{"formula": "CdHgSe2", "sg": "P3m1", "xc": "DFT-PBEsol", "formation energy [eV/atom]": -0.40}
{"formula": "Pb₂Sn₄S₃Se₃", "sg": "P2/m, no. 10", "case": "+1.6% biaxial strain in the (001) plane, other dimensions held", "xc": "MACE-MPA-0 (machine-learned potential)", "energy relative to the unstrained cell [meV/atom]": 4.575, "mean in-plane stress, positive in tension [GPa]": 1.625}
{"formula": "Fe2TiO5", "sg": "Cmc21", "case": "+3% uniaxial strain along [100]", "xc": "DFT-PBE", "mean electron effective mass [m_e]": 2.24}
{"formula": "antifluorite Li2S", "sg": "Fm-3m", "xc": "PET-OMat-S+D3(BJ) (machine-learned potential)", "remark": "without LO-TO splitting", "highest zone-center phonon frequency [cm-1]": 410, "measured": "highest zone-centre phonon = 373 cm⁻¹ (powder, Raman spectroscopy)"}
{"formula": "TiVP4O14", "sg": "P1", "case": "+1% biaxial strain in the (001) plane", "xc": "DFT-PBE", "lattice constant a [Å]": 4.939, "lattice constant b [Å]": 7.026, "lattice constant c [Å]": 8.045, "density [g/cm³]": 2.750, "mean distance to the nearest neighbour [Å]": 1.579, "shortest distance from O to its first shell of neighbours [Å]": 1.520}
{"formula": "Fe7Co", "sg": "C2/m", "case": "+3% uniaxial strain along [001]", "xc": "DFT-PBE", "net magnetic moment [μB/atom]": 2.33}
{"formula": "Cs2Sr2Cl3Br3", "sg": "P-4m2", "xc": "HSE06@PBE", "calculated band gap [eV]": 5.64}
{"formula": "NbTaP₂", "sg": "P6̄m2, no. 187", "case": "-2% uniaxial strain along [1-100]", "xc": "DFT-PBE", "lattice constant a [Å]": 3.280, "lattice constant c [Å]": 6.713, "density [g/cm³]": 8.806, "mean distance to the nearest neighbour [Å]": 2.533, "shortest distance from Ta to its first shell of neighbours [Å]": 2.533, "longest distance from Ta to its first shell of neighbours [Å]": 2.543}
{"formula": "Cs₂PbSnCl₆", "sg": "P4/m, no. 83", "case": "-3% uniaxial strain along [110], other dimensions held", "xc": "DFT-PBEsol", "hole mass (harmonic mean over directions) [m_e]": 0.168, "energy relative to the unstrained cell [meV/atom]": 4.921, "uniaxial stress, positive in tension [GPa]": -1.340}
{"formula": "NaCdHBr2", "sg": "Pmmm", "xc": "DFT-PBEsol", "mean electron effective mass [m_e]": 0.37}
{"formula": "InBGaAl₂P₅", "sg": "R3m, no. 160", "xc": "PET-OMAD-S (machine-learned potential)", "formation energy [eV/atom]": -0.24}
{"formula": "Cd2SnSiN4", "sg": "Pc", "case": "+3% shear strain between [010] and [001]", "xc": "r2SCAN+rVV10", "calculated smallest direct gap [eV]": 0.876}